First-principles data

formula & symmetry & system & theory & remark & result & experiment \\
\hline
orthorhombic BaInPd & #57 & - & DFT (r2SCAN) & - & net magnetization 0.00 Bohr magnetons per atom & - \\
rhombohedral IrKS$_2$ & #166 & - & hybrid DFT (HSE06) & - & calculated E$_{gap}$ 2.33 eV & - \\
triclinic CoO$_8$W$_2$Y & #1 & - & r²SCAN+U & the magnetic order is undecided & maximum local magnetic moment 2.57 μ_B; saturation magnetisation μ_0M_s 0.16 T; energy gain of the FM state over the most stable alternative spin configuration 0.0 meV per magnetic atom & - \\
3R-niobium disulphide & - & - & r²SCAN+rVV10 & - & bulk elastic modulus 51 GPa & bulk modulus 57 GPa (3-layer polytype, powder X-ray diffraction in a diamond anvil cell to 14 GPa) \\
SmCo4Sn6 & I-42m & - & r²SCAN+rVV10 & - & bulk elastic modulus 115 GPa & - \\
cubic As$_4$Ba$_4$Ti & #218 & gap: HSE06, wavelength: 589, thickness: 500 & r²SCAN+rVV10 with independent particles and HSE06's gap, where absorption reaches 1 per μm & - & threshold energy hν for an absorption coefficient of 1 per micron 1.64 eV & - \\
orthorhombic AuNaSn & #44 & - & DFT (r2SCAN) & - & cell volume per atom 23.7 Å³ per atom & AuNaSn (Pnma): volume 22.83 Å³/atom (diffraction) \\
AgCrHfS4 & Imma & - & DFT (r2SCAN) & - & cell volume per atom 20.4 Å³ per atom & - \\
Pd15MoSe32 & P-1 & - & hybrid DFT (HSE06) & - & calculated E$_{gap}$ 0.00 eV & - \\
cubic Ca$_6$O$_8$Ti & #225 & - & hybrid DFT (HSE06) & - & ΔE$_f$ -3.09 eV per atom & - \\
Ba2SnTe3 & P-3m1 & - & r²SCAN+rVV10 & - & ρ$_{calc}$ 5.45 g/cc; energy relative to competing phases 55 meV atom⁻¹; cohesive energy per atom 4.02 eV per atom & - \\
Sr3CrN4 & Pbca & - & hybrid DFT (HSE06) & - & calculated E$_{gap}$ 2.56 eV & - \\
hexagonal MoNi$_5$ & #189 & - & DFT (r2SCAN) & the magnetic order is undecided & net magnetization 0.12 Bohr magnetons per atom & - \\
MgPd2Si & Pnma & - & DFT (r2SCAN) & - & net magnetization 0.00 Bohr magnetons per atom & - \\
tetragonal GeMnNi$_6$ & #123 & - & DFT (r2SCAN) & - & net magnetization 0.81 Bohr magnetons per atom & - \\
NaGdS2 & R-3m & - & DFT (r2SCAN) & - & ΔE$_f$ -2.10 eV per atom & - \\